Computed values

Crystal; Symmetry; System; experiment; Theory; Remark; Result
AlHSiO4; P2/m, no. 10; -; -; PBE; -; bulk modulus 233 GPa
K2NiSb2; Cmcm, no. 63; -; -; r2SCAN; -; "density 4.05 g/cm³; cohesive energy 2.73 eV/atom"
Gd3YSbAs3; Pm-3m, no. 221; -; -; r2SCAN; -; formation energy -1.6 eV per atom
Ni3Al4Si3; Im-3m, no. 229; -; -; r2SCAN; -; "density 4.43 g/cm³; cohesive energy 4.43 eV/atom; states at Fermi level 0.457 per eV per atom"
LaPt2Si2; P4/nmm, no. 129; no spin; -; PBE; -; volume 19 Å³ per atom
Ni2(OH)3Br; P21/m, no. 11; -; -; PBE; -; volume 12 Å³ per atom
rubidium aluminate (RbAlO2); Fd-3m, no. 227; -; -; HSE06; -; net magnetic moment 0.0 μB per atom
LuYN2; R-3m, no. 166; -; -; HSEsol; -; "calculated least direct gap 1.43 eV; density 8.85 g/cm³; energy above competing phases 6 meV/atom"
BiMn7O12; Im-3, no. 204; -; -; r2SCAN; -; net magnetic moment 1.4 μB per atom
U4Tc7Si6; Im-3m, no. 229; -; -; r2SCAN; -; "density 10.88 g/cm³; energy above competing phases -78 meV/atom; cohesive energy 6.11 eV/atom; states at Fermi level 0.49 per eV per atom"
CoWOF6; Cmc21, no. 36; -; -; PBE; -; calculated least direct gap 0.99 eV
Hf(AsO4)Cl; P-1, no. 2; -; -; HSE06; -; calculated band gap 4.8 eV
Ac6PtI10; P-1; -; -; r²SCAN+rVV10; -; "density 6.06 g/cm³; energy above competing phases 39 meV/atom; cohesive energy 4.16 eV/atom"
C3H4SeS; P-1, no. 2; -; -; r²SCAN+rVV10; -; net magnetic moment 0.0 μB per atom
Y3Ni4B4C3; I4/mmm; -; volume = 11.59 Å³/atom (diffraction); PBE; -; volume 12 Å³ per atom
Mg2AlSbO6; R3, no. 146; -; -; r2SCAN; -; formation energy -2.6 eV per atom
Mn2CrBr2Cl4; P21/c, no. 14; -; -; r²SCAN+U+rVV10; -; net magnetic moment 0.0 μB per atom
NiAs-type NiTe; P63/mmc; double counting: fixed, kelvin: 600; -; PBEsol+DMFT at 600 K with a fixed double counting, paramagnetic; -; "paramagnet's gap by DMFT 0.0 eV; mass enhancement by DMFT 1.4; electronic heat capacity coefficient γ by DMFT, per formula unit 4.7 mJ/(mol K²); paramagnet's largest lasting local moment along one axis by DMFT 0.1 μB; largest instantaneous local moment along one axis by DMFT 0.99 μB"
AgErSe2; R-3m, no. 166; -; -; r²SCAN+rVV10; 4f moments left out; net magnetic moment 0.0 μB per atom
K4MgCr2F11; Pmma; -; -; r²SCAN+U; the magnetic order is undecided; "largest atomic moment 2.94 μB; magnetisation 0.31 T; lead of parallel spins over the best other order 0.0 meV per magnetic atom"
TlGeI3; R3c; -; -; HSE06; -; calculated band gap 2.0 eV
NbNi2Zn; Fm-3m, no. 225; -; -; r2SCAN; -; net magnetic moment 0.0 μB per atom
MgCoSi; Pnma; metal: Mg, start: crystal; -; r2SCAN; -; "reduction limit against Mg 0.00 V; capacity for Mg of the first step of reduction 0 mAh/g; oxidation limit against Mg -0.02 V; capacity for Mg of the first step of oxidation 482 mAh/g"
SmPd2In; Fm-3m, no. 225; -; -; r2SCAN; 4f moments left out; net magnetic moment 0.0 μB per atom